{"compound": "YLiCs2I6", "space_group": "No. 225", "system": "under uniaxial strain of +2% in the [110] direction, other dimensions fixed", "method": "r2SCAN", "energy relative to the unstrained cell [meV/atom]": 1.217, "uniaxial stress, positive in tension [GPa]": 0.471}
{"compound": "In3AgAu3Sb2", "space_group": "No. 20", "method": "BLYP", "remark": "doubtful: it includes the strain energy of another functional's geometry", "energy of formation [eV/atom]": 0.01}
{"compound": "PtNi2Pb4", "space_group": "R-3m", "method": "PBEsol", "volume [Å³/atom]": 21.1}
{"compound": "In5BAs6", "space_group": "Pm", "system": "+2% biaxial strain in the (001) plane", "method": "TASK", "calculated band gap [eV]": 0.17}
{"compound": "CdZr2C", "space_group": "No. 194", "method": "PBEsol", "energy of formation [eV/atom]": -0.60}
{"compound": "AgNi2Pd4Co", "space_group": "No. 99", "method": "MACE-MPA-0 (machine-learned potential)", "remark": "without LO-TO splitting", "top optical phonon [cm-1]": 220}
{"compound": "neptunium nitride", "space_group": "No. 186", "method": "HSE06", "remark": "doubtful", "calculated band gap [eV]": 0.61, "experiment": "NpN (NaCl type, Fm-3m): band gap 0 eV (metallic, no gap)"}
{"compound": "Sn2NiCoIn2", "space_group": "No. 160", "system": "ε_biax = +0.8% in the (11-20) plane", "method": "LDA", "density of states within about 0.2 eV of the Fermi level [states/eV per atom]": 0.573, "energy relative to the unstrained cell [meV/atom]": 1.324, "mean in-plane stress, positive in tension [GPa]": 1.297}
{"compound": "C10H6Cl2N2S2", "space_group": "No. 2", "method": "LDA", "remark": "doubtful", "hole mass (harmonic mean over directions) [m_e]": 9.257}
{"compound": "C5H10N2O7P2", "space_group": "No. 2", "system": "under 4 GPa", "method": "HSE06+D3", "lattice constant a [Å]": 7.912, "lattice constant b [Å]": 7.958, "lattice constant c [Å]": 8.212, "density [g/cm³]": 2.180, "mean distance to the nearest neighbour [Å]": 1.152, "shortest distance from C to its first shell of neighbours [Å]": 1.073, "experiment": "C5H10N2O7P2 (P-1): a = 8.422, b = 8.604, c = 8.182 Å (298 K, powder X-ray diffraction, on the paper's own axes)"}
{"compound": "ruthenium(IV) oxide", "space_group": "No. 136", "method": "MACE-MPA-0 (machine-learned potential)", "volume [Å³/atom]": 11.0, "experiment": "volume 10.46 Å³/atom (diffraction)"}
{"compound": "CuZnScSe3", "space_group": "Cm", "method": "MACE-MPA-0 (machine-learned potential)", "volume [Å³/atom]": 24.2}
{"compound": "InB3N2P2", "system": "sheet", "method": "LDA", "remark": "doubtful", "electron affinity [eV]": 4.24}
{"compound": "GaPtCoU2", "space_group": "No. 26", "method": "PBEsol+SOC", "density of states within about 0.2 eV of the Fermi level [states/eV per atom]": 1.706, "largest spin moment on one atom [μB]": 0.265, "largest orbital moment on one atom, in size [μB]": 0.224}
{"compound": "YRbS2", "space_group": "No. 166", "system": "+3.6% [11-20]/[0001] shear strain", "method": "PBEsol", "lowest optical phonon at the zone centre (negative if imaginary) [cm⁻¹]": 68.25}
{"compound": "Sn4CuAuPd2", "space_group": "No. 164", "method": "LAK", "remark": "doubtful: it includes the strain energy of another functional's geometry", "energy of formation [eV/atom]": -0.12}